Simulation summary

According to DFT (r2SCAN), Hf3MoN4 (P-6m2) has a density of states within about 0.2 eV of the Fermi level of 0.483 states/eV per atom, a shear modulus (Hill average) of 129.8 GPa, a Young's modulus (Hill average) of 338.7 GPa, an elastic constant C11 of 514.6 GPa, an elastic constant C12 of 172.8 GPa and an elastic constant C13 of 168.8 GPa.
According to SCAN, Ru2Si (P-62m) (on the lattice of Pd2Si) has a density of states within about 0.2 eV of the Fermi level of 0.741 states/eV per atom, a spin polarisation near the Fermi level of -30.62 % and a largest spin moment on one atom of 0.772 μB.
At the DFT-PBE level, NaCl-type ScS shows a density of states within about 0.2 eV of the Fermi level of 0.543 states/eV per atom, a mean Fermi velocity of 7.137 10⁵ m/s, a Drude plasma energy (mean over directions) of 6.544 eV and a resistivity times mean free path, ρλ (mean over directions) of 8.600 10⁻¹⁶ Ω m².
At the DFT (r2SCAN) level, Ti2AlN MAX phase (-2.4% (0001) biaxial strain) shows a density of states within about 0.2 eV of the Fermi level of 0.434 states/eV per atom, an energy relative to the unstrained cell of 17.71 meV/atom and a mean in-plane stress, positive in tension of -9.527 GPa.
At the AM05 level, ordered W0.6Mo0.4 (I4/mmm) shows a density of states within about 0.2 eV of the Fermi level of 0.504 states/eV per atom.
According to LDA (VWN), WC-type NbN (P-6m2) (at 3 gigapascals) has a density of states within about 0.2 eV of the Fermi level of 0.123 states/eV per atom.
At the DFT (LDA) level, Au2PdSn (P-6m2) shows a density of states within about 0.2 eV of the Fermi level of 0.471 states/eV per atom and a mean Fermi velocity of 6.956 10⁵ m/s.
At the TPSS level, AlB2-type TaB2 shows a density of states within about 0.2 eV of the Fermi level of 0.342 states/eV per atom and a mean Fermi velocity of 8.718 10⁵ m/s.
According to DFT-PBE, Ga (Cmce) has a density of states within about 0.2 eV of the Fermi level of 0.225 states/eV per atom and a mean Fermi velocity of 7.475 10⁵ m/s.
According to revPBE, antiperovskite ZnCNi3 has a density of states within about 0.2 eV of the Fermi level of 0.874 states/eV per atom.
According to DFT (r2SCAN), Al (Fm-3m) (+0.5% uniaxial strain along [110]) has a density of states within about 0.2 eV of the Fermi level of 0.350 states/eV per atom, a mean Fermi velocity of 15.41 10⁵ m/s, a Drude plasma energy (mean over directions) of 12.37 eV, a resistivity times mean free path, ρλ (mean over directions) of 5.309 10⁻¹⁶ Ω m², an energy relative to the unstrained cell of 0.273 meV/atom and a uniaxial stress, positive in tension of 0.833 GPa. When unstrained Al (Fm-3m) is measured, the product of resistivity and mean free path is 7.6 10⁻¹⁶ Ω m² (single crystal, by Fuchs' model, residual resistivity against thickness). When unstrained Al (fcc, Fm-3m) is measured, the plasma energy is 14.75 eV (optical).
According to DFT-PBEsol, HfV3N4 (P4/mmm) (lattice parameters set to HfTi3N4 values) has a density of states within about 0.2 eV of the Fermi level of 0.865 states/eV per atom, a spin polarisation near the Fermi level of 15.84 % and a largest spin moment on one atom of 0.440 μB.
According to rev-vdW-DF2, TiAu2In (Fm-3m) has a density of states within about 0.2 eV of the Fermi level of 0.549 states/eV per atom and a mean Fermi velocity of 4.064 10⁵ m/s.
At the DFT (r2SCAN) level, body-centered cubic Ta shows a density of states within about 0.2 eV of the Fermi level of 1.252 states/eV per atom, a mean Fermi velocity of 6.191 10⁵ m/s, a Drude plasma energy (mean over directions) of 8.857 eV and a resistivity times mean free path, ρλ (mean over directions) of 4.330 10⁻¹⁶ Ω m². Experimentally, it has a plasma energy of 7.2 eV (295 K, Drude fit).
At the DFT (r2SCAN) level, bcc Nb (at 12 gigapascals) shows a density of states within about 0.2 eV of the Fermi level of 1.369 states/eV per atom, a mean Fermi velocity of 6.195 10⁵ m/s, a Drude plasma energy (mean over directions) of 9.837 eV and a resistivity times mean free path, ρλ (mean over directions) of 3.779 10⁻¹⁶ Ω m². When Nb (Im-3m) at ambient pressure is measured, the plasma energy is 7.91 eV (from infrared Drude fit, optical) and the product of resistivity and mean free path is 3.72 10⁻¹⁶ Ω m² (the material constant of Mayadas et al.).
At the DFT-PBE level, CsCl-type InRh (Pm-3m) shows a density of states within about 0.2 eV of the Fermi level of 0.597 states/eV per atom and a mean Fermi velocity of 3.887 10⁵ m/s.
At the DFT-PBEsol level, B2 TiRu (Pm-3m) shows a density of states within about 0.2 eV of the Fermi level of 0.268 states/eV per atom, a mean Fermi velocity of 6.644 10⁵ m/s, a Drude plasma energy (mean over directions) of 4.963 eV and a resistivity times mean free path, ρλ (mean over directions) of 14.56 10⁻¹⁶ Ω m².
At the DFT-PBEsol level, MoGeC2 (R3m) shows a density of states within about 0.2 eV of the Fermi level of 0.370 states/eV per atom, a mean Fermi velocity of 3.310 10⁵ m/s, a shear modulus (Hill average) of 82.59 GPa, a Young's modulus (Hill average) of 217.6 GPa, an elastic constant C11 of 339.2 GPa and an elastic constant C12 of 138.3 GPa.
According to DFT-PBE, AgCuSn2 (P3m1) has a density of states within about 0.2 eV of the Fermi level of 0.437 states/eV per atom.
At the DFT-PBE level, PdTe2 (P-3m1) (-1.2% biaxial strain in the (0001) plane) shows a density of states within about 0.2 eV of the Fermi level of 0.507 states/eV per atom, a mean Fermi velocity of 6.268 10⁵ m/s, an energy relative to the unstrained cell of 2.539 meV/atom and a mean in-plane stress, positive in tension of -1.336 GPa.
According to DFT-PBEsol, ordered AlP0.5Sb0.5 (R-3m) has a density of states within about 0.2 eV of the Fermi level of 0.365 states/eV per atom, a mean Fermi velocity of 8.783 10⁵ m/s, a Drude plasma energy (mean over directions) of 6.657 eV, a Drude plasma energy (in the basal plane) of 6.948 eV, a Drude plasma energy (along c) of 6.033 eV and a resistivity times mean free path, ρλ (mean over directions) of 10.99 10⁻¹⁶ Ω m².
At the DFT-PBEsol level, NbC (P-6m2) (lattice parameters set to NbN values) shows a density of states within about 0.2 eV of the Fermi level of 0.709 states/eV per atom, a mean Fermi velocity of 4.171 10⁵ m/s, a Drude plasma energy (mean over directions) of 5.892 eV, a Drude plasma energy (in the basal plane) of 5.893 eV, a Drude plasma energy (along c) of 5.889 eV and a resistivity times mean free path, ρλ (mean over directions) of 6.695 10⁻¹⁶ Ω m².
At the DFT (LDA) level, LiRuIn2 (Fm-3m) shows a density of states within about 0.2 eV of the Fermi level of 0.477 states/eV per atom and a mean Fermi velocity of 6.633 10⁵ m/s.
According to DFT-PBE, MoZr3N4 (P-6m2) has a density of states within about 0.2 eV of the Fermi level of 0.551 states/eV per atom.
According to DFT (LDA), ScNi (Pm-3m) (at 4 gigapascals) has a density of states within about 0.2 eV of the Fermi level of 0.606 states/eV per atom and a mean Fermi velocity of 6.371 10⁵ m/s.
At the DFT-PBEsol level, AuCu3-type YIn3 (Pm-3m) (at 6 GPa) shows a density of states within about 0.2 eV of the Fermi level of 0.440 states/eV per atom, a Drude plasma energy (mean over directions) of 6.532 eV and a resistivity times mean free path, ρλ (mean over directions) of 10.61 10⁻¹⁶ Ω m².
According to DFT-PBE, antiperovskite Sc3InN has a density of states within about 0.2 eV of the Fermi level of 0.466 states/eV per atom.
At the DFT-PBE level, NiRuAl2 (P4/mmm) shows a density of states within about 0.2 eV of the Fermi level of 0.351 states/eV per atom, a mean Fermi velocity of 5.281 10⁵ m/s, a shear modulus (Hill average) of 100.4 GPa, a Young's modulus (Hill average) of 253.4 GPa, an elastic constant C11 of 280.4 GPa and an elastic constant C12 of 130.5 GPa.
According to DFT-PBE, Rb (I4/mmm) has a density of states within about 0.2 eV of the Fermi level of 0.744 states/eV per atom and a mean Fermi velocity of 8.797 10⁵ m/s.
At the TPSS level, ZrHg3 (Pm-3m) shows a density of states within about 0.2 eV of the Fermi level of 0.816 states/eV per atom and a mean Fermi velocity of 4.089 10⁵ m/s.
At the DFT-PBEsol level, YSi2 (I4/mmm) shows a density of states within about 0.2 eV of the Fermi level of 0.387 states/eV per atom, a mean Fermi velocity of 7.329 10⁵ m/s, a Drude plasma energy (mean over directions) of 5.492 eV, a Drude plasma energy (in the basal plane) of 5.503 eV, a Drude plasma energy (along c) of 5.469 eV and a resistivity times mean free path, ρλ (mean over directions) of 13.96 10⁻¹⁶ Ω m².
At the DFT (r2SCAN) level, VP2 (P6/mmm) shows a density of states within about 0.2 eV of the Fermi level of 0.802 states/eV per atom and a mean Fermi velocity of 5.470 10⁵ m/s.